Computed values

- zirconium(IV) selenide (ZrSe2) (P-3m1), at 2 gigapascals: PBE+D3(BJ) volume 23.0 Å³ per atom
- alpha-nickel sulphide (P63/mmc): DFT-LDA volume 12.5 Å³ per atom [measured: volume 13.71 Å³/atom (300 K, diffraction)]
- GeCSi6 (R3), ε_biax = -2% in the (0001) plane: r2SCAN meta-GGA volume 15.7 Å³ per atom
- Bi2Mg2Yb (P-3m1), ε_biax = -2.4% in the (0001) plane: SevenNet-0 (machine-learned potential) volume 30.1 Å³ per atom [measured: unstrained Bi2Mg2Yb (P-3m1): volume 29.57 Å³/atom (173 K, diffraction)]